Computed values

1. C2H3N (P21/c): LDA cell volume per atom 8.5 Å³/atom; vs observed: volume = 9.72 Å³/atom (293 K, diffraction)
2. In4NP2As (Pmm2): PET-MAD-S 1.6 (machine-learned potential) (remark: without LO-TO splitting) ω_max(Γ) 485 cm^-1
3. FePtAl (P63/mmc): AM05+SOC magnetic moment 0.90 μB per atom
4. La2PdCuO6 (R-3): LDA (remark: doubtful: it includes the strain energy of another functional's geometry) formation energy -2.38 eV per atom
5. Y2Si2O7 (C2/m), on the lattice of La2Si2O7: HISS+SOC computed VBM–CBM gap 6.72 eV
6. Sr2ZrPt3Sb4 (P-4m2): MACE-MPA-0 (machine-learned potential) formation energy -0.79 eV per atom
7. Hf2Pt2Co2ZnGa (P-4m2), at 6 GPa: PBEsol density of states within about 0.2 eV of the Fermi energy 0.583 states/eV per atom, maximum local spin moment 0.000 μB
8. Zr5TaRu8Ga2 (P2/m), +2.4% biaxial strain in the (100) plane: r2SCAN unit-cell edge length a 7.683 Å, lattice parameter b 4.608 Å, unit-cell edge length c 7.993 Å, crystallographic density D_x 9.921 g cm⁻³, nearest-neighbor distance averaged over all atoms 2.679 Å, minimum first-shell coordination distance d_min of Ta 2.656 Å